Crystal, Symmetry, System, Theory, Result, measured
monoclinic Nb9Fe2Ru, "C2/m, #12", -, r2SCAN meta-GGA, electronic DOS in a window of about ±0.4 eV centered on the Fermi energy 0.684 states/eV per atom, -
BaSrCl4, P4/nmm, 2 + 2 superlattice, DFT-LDA, bulk modulus K 43 GPa, -
orthorhombic indium(II) sulfide (InS), "Pnnm, #58", "biaxial ε∥ = +1%, (100) plane", DFT (PBEsol), V/N 23 Å³/atom, unstrained InS (Pnnm): volume = 23.29 Å³/atom (diffraction)
trigonal BaV2PdO8, "P-3, #147", "biaxial ε∥ = -1%, (11-20) plane", HSE06 hybrid DFT, computed band gap 3.3 eV, -
MgS2, Pnnm, -, DFT (PBEsol), V/N 19 Å³/atom, -
trigonal manganese ditelluride (MnTe2), "P-3m1, #164", in the unit cell of VTe2, rVV10+SOC, electronic DOS in a window of about ±0.2 eV centered on the Fermi energy 0.690 states/eV per atom; highest spin magnetic moment among all atomic sites 2.946 Bohr magnetons; maximum absolute local orbital moment 0.069 Bohr magnetons, "unstrained MnTe2 (Pa-3): ordered moment = 4.28 μB (for Mn, at 4 K)"
AuGaSe2, I-42m, -, r2SCAN meta-GGA, V/N 27 Å³/atom, -
monoclinic Ta3NbPd8, "C2/m, #12", -, HSE06 hybrid DFT, V/N 15 Å³/atom, -